First-principles data

Calculations on Sc<sub>2</sub>MgSe<sub>2</sub>Te<sub>2</sub> (space group No. 5) (on the lattice of MgAl2Se2Te2) with HSE06 yield an avg. NN distance r<sub>NN</sub> of 2.591 Å and a ⟨d⟩ from the Sc site to its 4 NNs of 2.636 Å.
With PBEsol, we obtain for AlIn<sub>5</sub>N<sub>4</sub>P<sub>2</sub> (space group No. 156) (+2% uniaxial strain along [11-20]) an average DOS within approximately ±0.4 eV of the Fermi level of 0.099 states/eV per atom, an elastic strain energy of 1.906 meV atom⁻¹ and a uniaxial stress σ (positive in tension) of 1.873 GPa.
With HSE06, we obtain for PbCu<sub>8</sub>Ca<sub>4</sub>GeAs<sub>6</sub> (space group No. 121) a calculated band-gap energy of 0.00 eV.
Calculations on Pt<sub>3</sub>S<sub>4</sub> (space group No. 166) (at 1 GPa) with r2SCAN yield a mean atomic volume of 18.1 Å3/atom.
Calculations on Pb<sub>6</sub>Ba (space group No. 63) with PET-OMAD-S (machine-learned potential) yield an enthalpy of formation of -0.10 eV atom⁻¹.
With PBEsol, we obtain for Fe4Si3Ge3 (space group C222) (+0.75% uniaxial strain along [001]) an elastic strain energy of 0.495 meV atom⁻¹ and a uniaxial stress σ (positive in tension) of 1.769 GPa.
With HSE06, we obtain for B-Ta2O5 (space group C2/c) a lattice parameter a of 12.82 Å, a b of 4.874 Å, a c of 5.539 Å, a crystallographic density D<sub>x</sub> of 8.722 g/cm³, an avg. NN distance r<sub>NN</sub> of 1.890 Å and a lattice angle β of the conventional cell of 103.5 °. Experiment gives it a = 12.785, b = 4.854, c = 5.528 Å (X-ray powder diffraction, on the paper's own axes). Experiment gives Ta2O5 (α (tetragonal)) a density of 8.37 g/cm³ (296 K).
With HSE06, we obtain for Ge<sub>2</sub>SiN<sub>4</sub> (space group No. 122) (+2% uniaxial strain along [001], other dimensions held) (remark: doubtful: two programs disagree under PBEsol) an elastic strain energy of 4.346 meV atom⁻¹.
With PBEsol, we obtain for Ti2SiCrC4 (space group P3m1) (on the lattice of Ti2SiMoC4) an average DOS within approximately ±0.2 eV of the Fermi level of 0.258 states/eV per atom, a spin polarization ratio near the Fermi energy of -4.49 %, a shear modulus (VRH average) of 61.03 GPa, a Hill Young's modulus E<sub>H</sub> of 162.1 GPa, an elastic tensor component C<sub>11</sub> of 274.4 GPa and an elastic tensor component C<sub>12</sub> of 112.4 GPa.
Calculations on MoV<sub>2</sub>Si<sub>2</sub> (space group No. 127) (on the lattice of Ta2MoSi2) with HSE06 yield an average DOS within approximately ±0.2 eV of the Fermi level of 0.565 states/eV per atom, a shear modulus (VRH average) of 88.05 GPa, a Hill Young's modulus E<sub>H</sub> of 213.2 GPa, an elastic tensor component C<sub>11</sub> of 285.3 GPa, an elastic tensor component C<sub>12</sub> of 101.9 GPa and an elastic tensor component C<sub>13</sub> of 53.08 GPa.
With vdW-DF-C09, we obtain for In<sub>4</sub>TeS<sub>3</sub> (space group No. 4) a hole effective mass (harmonic mean over directions) of 0.646 mₑ.
Calculations on Mo4SeTe7 (space group P3m1) (-3.6% biaxial strain in the (0001) plane, other dimensions held) with GLLB-SC yield a hole effective mass (harmonic mean over directions) of 0.805 mₑ.
Calculations on ZnW<sub>2</sub>C (space group No. 166) with r2SCAN yield an enthalpy of formation of 0.20 eV atom⁻¹.
With r2SCAN, we obtain for BaCa2CuSi2O8 (space group P-3m1) an average DOS within approximately ±0.4 eV of the Fermi level of 0.180 states/eV per atom, a spin polarization ratio near the Fermi energy of -100 % and a maximum site-projected spin moment of 0.733 μB.
Calculations on Mn<sub>7</sub>Fe<sub>2</sub> (space group No. 189) with r2SCAN yield a mean atomic volume of 10.3 Å3/atom.
Calculations on Sn<sub>3</sub>Sr<sub>4</sub>O<sub>10</sub> (space group No. 139) with HSE06 yield a lattice parameter a of 4.063 Å, a c of 28.77 Å, a crystallographic density D<sub>x</sub> of 6.061 g/cm³ and an avg. NN distance r<sub>NN</sub> of 2.173 Å.